Simulation summary

Crystal & Space group & Case & Method & Remark & Result & experimental value \\
\hline
AlCoNi & P3m1, #156 & - & EAM (force field) & doubtful: it relaxed to a cell whose proportions differ from the given one's by over 8% & Hill-averaged shear modulus G_H 37.01 GPa; polycrystalline Young's modulus (Hill) 97.42 GPa; elastic constant C11 150.5 GPa; elastic constant C12 64.02 GPa; elastic constant C13 49.76 GPa; elastic constant C33 167.2 GPa & - \\
Cs4S4Sn & P-43m, #215 & - & GGA-PBEsol & - & Hill-averaged shear modulus G_H 7.12 GPa; polycrystalline Young's modulus (Hill) 18.43 GPa; elastic constant C11 26.94 GPa; elastic constant C12 9.00 GPa; elastic constant C44 6.09 GPa & - \\
VTaTe4 & P2/m & - & PET-OMat-S (machine-learned potential) & doubtful: it relaxed to a cell whose proportions differ from the given one's by over 8% & Hill-averaged shear modulus G_H 11.48 GPa; polycrystalline Young's modulus (Hill) 27.55 GPa; Poisson's ratio from the Hill-averaged bulk and shear moduli 0.200; longitudinal sound velocity v_l (polycrystalline) 2.081 km s⁻¹; polycrystalline transverse sound velocity 1.275 km s⁻¹; Debye temperature from elastic wave velocities 136.3 K & - \\
AlIn6N7 & I-4m2, #119 & - & PET-OMAD-S (machine-learned potential) & - & Hill-averaged shear modulus G_H 55.26 GPa; polycrystalline Young's modulus (Hill) 146.4 GPa; elastic constant C11 231.1 GPa; elastic constant C12 67.71 GPa; elastic constant C13 118.4 GPa; elastic constant C33 178.9 GPa & - \\
Cs5RbI6 & P2/m & - & PET-MAD-S 1.6 (machine-learned potential) & - & Hill-averaged shear modulus G_H 7.97 GPa; polycrystalline Young's modulus (Hill) 19.61 GPa & - \\
pyrite-type PtP2 & Pa-3 & - & PET-OMAD-S (machine-learned potential) & - & Hill-averaged shear modulus G_H 98.80 GPa; polycrystalline Young's modulus (Hill) 248.6 GPa; elastic constant C11 359.8 GPa; elastic constant C12 77.03 GPa; elastic constant C44 77.47 GPa; Poisson's ratio from the Hill-averaged bulk and shear moduli 0.258 & - \\
Li2Mg & Cmcm, #63 & on the lattice of Li2In & PET-OMat-S (machine-learned potential) & - & Hill-averaged shear modulus G_H 8.69 GPa; polycrystalline Young's modulus (Hill) 23.50 GPa; Poisson's ratio from the Hill-averaged bulk and shear moduli 0.352; longitudinal sound velocity v_l (polycrystalline) 5.802 km s⁻¹; polycrystalline transverse sound velocity 2.774 km s⁻¹; Debye temperature from elastic wave velocities 349.8 K & - \\
C2N5Nb6W & P3m1, #156 & - & MACE-MPA-0 (machine-learned potential) & - & Hill-averaged shear modulus G_H 118.7 GPa; polycrystalline Young's modulus (Hill) 317.6 GPa; elastic constant C11 507.4 GPa; elastic constant C12 242.9 GPa; elastic constant C13 207.7 GPa; elastic constant C33 609.6 GPa & - \\
BiNb & I41md, #109 & - & LAK & doubtful & Hill-averaged shear modulus G_H 35.37 GPa; polycrystalline Young's modulus (Hill) 94.80 GPa; elastic constant C11 151.2 GPa; elastic constant C12 96.18 GPa; elastic constant C13 67.58 GPa; elastic constant C33 132.5 GPa & - \\
rock-salt NdSe & Fm-3m & - & MACE-MPA-0 (machine-learned potential) & - & Hill-averaged shear modulus G_H 27.01 GPa; polycrystalline Young's modulus (Hill) 71.58 GPa; elastic constant C11 171.3 GPa; elastic constant C12 16.70 GPa; elastic constant C44 10.88 GPa; Poisson's ratio from the Hill-averaged bulk and shear moduli 0.325 & - \\
CdI2-type tin diselenide & - & - & PET-OMat-S+D3(BJ) (machine-learned potential) & - & Hill-averaged shear modulus G_H 17.40 GPa; polycrystalline Young's modulus (Hill) 44.87 GPa; elastic constant C11 107.9 GPa; elastic constant C12 34.27 GPa; elastic constant C13 18.57 GPa; elastic constant C33 29.91 GPa & - \\
Ag4MgSn & F-43m, #216 & - & SevenNet-0 (machine-learned potential) & - & Hill-averaged shear modulus G_H 17.24 GPa; polycrystalline Young's modulus (Hill) 47.88 GPa; elastic constant C11 87.17 GPa; elastic constant C12 64.10 GPa; elastic constant C44 22.56 GPa & - \\
chalcopyrite AgInS2 & I-42d & - & GGA-PBE & - & Hill-averaged shear modulus G_H 16.05 GPa; polycrystalline Young's modulus (Hill) 43.69 GPa; elastic constant C11 64.70 GPa; elastic constant C12 45.99 GPa; elastic constant C13 46.22 GPa & - \\
Al2AsInP2 & Cm, #8 & - & PET-OMAD-S (machine-learned potential) & - & Hill-averaged shear modulus G_H 34.96 GPa; polycrystalline Young's modulus (Hill) 90.22 GPa; Poisson's ratio from the Hill-averaged bulk and shear moduli 0.290; Vickers hardness H_V from an empirical formula 5.280 GPa; longitudinal sound velocity v_l (polycrystalline) 5.640 km s⁻¹; polycrystalline transverse sound velocity 3.067 km s⁻¹ & - \\
MnCoPt3Ni3 & Pmm2 & - & PET-OMat-S (machine-learned potential) & - & Hill-averaged shear modulus G_H 90.88 GPa; polycrystalline Young's modulus (Hill) 232.1 GPa & - \\
silicon carbide & P3m1, #156 & - & EDIP (force field) & - & Hill-averaged shear modulus G_H 152.2 GPa; polycrystalline Young's modulus (Hill) 372.8 GPa; elastic constant C11 437.6 GPa; elastic constant C12 128.0 GPa; elastic constant C13 112.3 GPa; elastic constant C33 453.1 GPa & SiC (6H, P63mc): Young's modulus 448 GPa; SiC (phase not stated): shear modulus 168 GPa (298 K) \\
AlGaO6Sc2 & Cm, #8 & - & SevenNet-l3i5 (machine-learned potential) & - & Hill-averaged shear modulus G_H 59.90 GPa; polycrystalline Young's modulus (Hill) 154.3 GPa; Poisson's ratio from the Hill-averaged bulk and shear moduli 0.288; longitudinal sound velocity v_l (polycrystalline) 6.983 km s⁻¹; polycrystalline transverse sound velocity 3.812 km s⁻¹; Debye temperature from elastic wave velocities 562.6 K & - \\
diamond cubic silicon & Fd-3m, #227 & - & GGA-PBE & - & Hill-averaged shear modulus G_H 62.12 GPa; polycrystalline Young's modulus (Hill) 151.1 GPa; elastic constant C11 152.6 GPa; elastic constant C12 56.71 GPa; elastic constant C44 73.89 GPa & shear modulus 66.2 GPa, Young's modulus 165 GPa (bulk), C11 165.6 GPa (298 K), C12 63.9 GPa (diamond cubic, single crystal, 300 K, picosecond acoustics phonon imaging), C44 79.6 GPa (cubic, single crystal, 298 K) \\
Co3Fe2Ni3 & P4mm, #99 & - & EAM (force field) & - & Hill-averaged shear modulus G_H 60.44 GPa; polycrystalline Young's modulus (Hill) 161.1 GPa; elastic constant C11 193.8 GPa; elastic constant C12 143.9 GPa; elastic constant C13 143.5 GPa; elastic constant C33 193.1 GPa & - \\
Ga4SSe2Te & P3m1, #156 & - & SevenNet-l3i5+D3(BJ) (machine-learned potential) & - & Hill-averaged shear modulus G_H 11.00 GPa; polycrystalline Young's modulus (Hill) 28.60 GPa; elastic constant C11 61.32 GPa; elastic constant C12 25.44 GPa; elastic constant C13 8.49 GPa; elastic constant C33 28.88 GPa & - \\
hawleyite (cadmium sulfide) & - & - & PW91 & - & Hill-averaged shear modulus G_H 17.30 GPa; polycrystalline Young's modulus (Hill) 46.93 GPa; elastic constant C11 67.46 GPa; elastic constant C12 48.07 GPa; elastic constant C44 25.47 GPa & CdS (P63mc): shear modulus 15 GPa, Young's modulus 45 GPa \\
magnesium metasilicate & C2/m, #12 & - & MACE-MPA-0 (machine-learned potential) & - & Hill-averaged shear modulus G_H 80.39 GPa; polycrystalline Young's modulus (Hill) 198.2 GPa; Poisson's ratio from the Hill-averaged bulk and shear moduli 0.233; longitudinal sound velocity v_l (polycrystalline) 8.493 km s⁻¹; polycrystalline transverse sound velocity 5.013 km s⁻¹; Debye temperature from elastic wave velocities 757.0 K & MgSiO3 (bridgmanite, Pnma): longitudinal speed of sound 10.94 km/s; MgSiO3 (enstatite, Pbca): Poisson's ratio 0.22; MgSiO3 (perovskite, Pnma): shear modulus 185 GPa (298 K), transverse speed of sound 6.69 km/s (298 K); MgSiO3 (phase not stated): Young's modulus 90 GPa (ceramic), Debye temperature 710 K \\
ZnTe & R3m & - & RPBE & - & Hill-averaged shear modulus G_H 18.37 GPa; polycrystalline Young's modulus (Hill) 46.98 GPa; energy difference ΔE with respect to the wurtzite phase -6.29 meV/atom; Poisson's ratio from the Hill-averaged bulk and shear moduli 0.279; longitudinal sound velocity v_l (polycrystalline) 3.463 km s⁻¹; polycrystalline transverse sound velocity 1.917 km s⁻¹ & ZnTe (F-43m): shear modulus 23.4 GPa, Young's modulus 61.1 GPa, Poisson's ratio 0.31, longitudinal speed of sound 3.8 km/s (298 K) \\
κ-AlCCo3 & - & on the lattice of Co3ZnC & GGA-PBE & - & Hill-averaged shear modulus G_H 111.4 GPa; polycrystalline Young's modulus (Hill) 286.4 GPa; elastic constant C11 433.9 GPa; elastic constant C12 116.8 GPa; elastic constant C44 87.65 GPa; maximum atom-resolved spin moment 0.000 Bohr magnetons & - \\